[rSCAN] cubic Au2CoSn [Fm-3m]: D(E) averaged from about 0.2 eV below to about 0.2 eV above EF = 0.513 states/eV per atom, Fermi-surface average of vF = 5.116 10⁵ m/s, spin polarization around the Fermi energy = -51.09 %, largest single-site spin moment (m_max) = 2.058 Bohr magnetons
[mBJ] monoclinic SnPtS4 [P2/m], +1% (100) biaxial strain, out-of-plane dimension fixed: theoretical smallest direct gap = 1.573 eV
[r²SCAN] BaSb2Te4, sheet, on the lattice of PbSb2Te4: electron affinity = 4.18 eV
[r2SCAN+SOC] ZnTiRh2 [Fm-3m]: ΔHf = -0.86 eV per atom
[PBEsol] cubic ordered Mg0.5Zn0.5Ga2O4 [F-43m]: V/N = 10.4 Å^3/atom
[PET-OMat-S (machine-learned potential)] PdNiSi2 [Pmm2] (remark: doubtful): ΔHf = -0.45 eV per atom
[PBE] orthorhombic Ag6AlSb [Pmm2], [010] axis strained uniaxially by +1%: distance from Al to its farthest first-shell neighbor = 3.050 Å, mean lateral strain ε_lat = -0.427 %
[PBEsol] tetragonal niobium monophosphide [I41md], (001) biaxial strain, ε = +2%: perpendicular strain ε⊥ along the (001) normal = -1.700 %
[PBEsol] rhombohedral dialuminum triselenide [R3], (0001) biaxial strain, ε = +1.5%: V/N = 24.9 Å^3/atom; vs measured: unstrained Al2Se3 (Cc): volume = 24.63 Å³/atom (diffraction)
[revPBE] Ba2SbNbTe6 [P-3m1], at 3 GPa: theoretical band gap Eg = 0.00 eV
[PBE] Mg3CdHgSSe4 [Pm], +1.2% biaxial strain in the (001) plane: effective mass of electrons = 0.11 m_0
[non-SCC DFTB (tight binding)] hexagonal silicon(IV) oxide [P6222], (0001) biaxial strain, ε = +1%: V/N = 13.1 Å^3/atom; vs measured: unstrained SiO2 (P6222): volume = 13.23 Å³/atom (diffraction)